Computed values

PBEsol+DMFT at 600 K with a fixed double counting predicts that Fe2Pd3CuAl6 (space group P-3m1) (double counting: fixed, bands: pbesol, kelvin: 600) has a spectral weight on magnetic ions normalised to the total at the poorer edge of the DMFT energy gap, assigned 0 if there is no gap or a broad band sets it of 0.00 %.
r²SCAN+U gives Cr(SO4)F (space group #15) a volume per atom of 11.4 A^3/atom.
r²SCANh gives LiPbNdIrO6 (space group P21) (remark: 4f levels left out) a calculated energy gap of 1.13 eV.
r²SCAN+U predicts that BaSrTiF6 (space group #44) has a ΔE_f of -3.87 eV per atom.
r2SCAN gives Mn2CoGe (space group #44) a largest atom-resolved magnetic moment of 3.50 Bohr magnetons, a magnetic polarization J of 0.00 T, an abs(P(E_F)) of 0.00 % and a lowest energy among non-FM spin configurations, referenced to FM of -43 meV per magnetic atom. When Mn2CoGe (F-43m) is measured, the saturation moment per atom is 0.7475 μB (polycrystal, 5 K, SQUID).
r2SCAN predicts that CoAlB3O7(OH) (space group #215) has a net spin moment of 0.00 μB per atom.
r2SCAN gives the Nb4BN2(023) surface (space group #63) a surface energy per unit area of 2.24 J m-2.
r²SCAN+U gives MgTi3O4 (space group #146) a ΔE_f of -2.66 eV per atom.
r²SCAN+U predicts that Fe5In3O12 (space group #194) has a density ρ of 5.87 g cm⁻³ and a signed distance to the hull of all other phases (positive above) of 37 meV atom⁻¹.
r2SCAN gives the Y9Fe4Ni2(100) surface (space group #2) a work function φ of 3.19 eV.
r2SCAN predicts that SnPO3Cl3 (space group #12) has a mean Li half-cell voltage on discharge to 1.5 V of 2.74 V, a Li storage capacity down to 1.5 V of 463 mAh/g, a volumetric change when discharged against lithium to a 1.5 V cut-off of 15 % and a maximum relative contribution of tin reduction to the capacity of 76 %.
r²SCAN+U predicts that monoclinic Mo9O26 (space group #13) has a ΔE_f of -1.92 eV per atom. Experiment gives Mo9O26 (phase not stated) a formation enthalpy of -6585.8 kJ/mol (298 K).
r2SCAN predicts that CuCr2S4 (space group #227) has a largest atom-resolved magnetic moment of 2.68 Bohr magnetons, a magnetic polarization J of 0.50 T, an abs(P(E_F)) of 61 % and a lowest energy among non-FM spin configurations, referenced to FM of 42 meV per magnetic atom. When it is measured, the net moment is 0.714 μB/atom.
r²SCAN+rVV10 predicts that Cu3PdSbSe5 (space group #4) has a density ρ of 6.33 g cm⁻³, a signed distance to the hull of all other phases (positive above) of 11 meV atom⁻¹, an energy of cohesion of 3.57 eV per atom and a Fermi-level density of states of 0.49 per eV per atom.
r²SCAN+U predicts that MgNi2GeO5 (space group C2/m) has a calculated energy gap of 3.19 eV.
r²SCAN+rVV10 gives Al2TiS4 (space group #91) (spin-unpolarized) a density ρ of 3.05 g cm⁻³, an energy of cohesion of 4.81 eV per atom and a Fermi-level density of states of 0.426 per eV per atom.
r²SCAN+U gives Ni2MnO4 (space group #74) a bulk modulus K of 144 GPa.
r²SCAN+rVV10 gives C15 NbCo2 (space group Fd-3m) a net spin moment of 1.10 μB per atom.
r²SCAN+rVV10 predicts that MgSbTe3 (space group #12) (spin-unpolarized) has a ΔE_f of -0.37 eV per atom.
r2SCAN predicts that KPd2Cu3 (space group P6/mmm) has a G of 41 GPa and a Young's modulus of 106 GPa.
r²SCAN+rVV10 predicts that AgCu2PO4 (space group #112) has a density ρ of 5.78 g cm⁻³, a signed distance to the hull of all other phases (positive above) of 179 meV atom⁻¹ and an energy of cohesion of 4.50 eV per atom.
AFQMC on the volume (with the RPA's size correction and r²SCAN's curve) predicts that LuZrO3F (space group #4) has an AFQMC equilibrium volume of 12.11 A^3/atom.
PBEsol+DMFT at 600 K with a fixed double counting, paramagnetic gives BaLaV4As4 (space group P4/mmm) (double counting: fixed, bands: pbesol, kelvin: 600) a DMFT gap in the paramagnetic phase of 0.0 eV, a mass renormalisation factor within DMFT of 1.49, a Sommerfeld constant per formula unit calculated within DMFT of 30.7 mJ/(mol K²), a maximum persistent local moment μ_loc (one Cartesian component, paramagnetic DMFT) of 0.47 Bohr magnetons and a largest unscreened (instantaneous) local moment along one axis within DMFT of 1.96 Bohr magnetons.
r2SCAN gives Mo2O3 (space group #127) (spin-unpolarized) a ΔE_f of -1.77 eV per atom.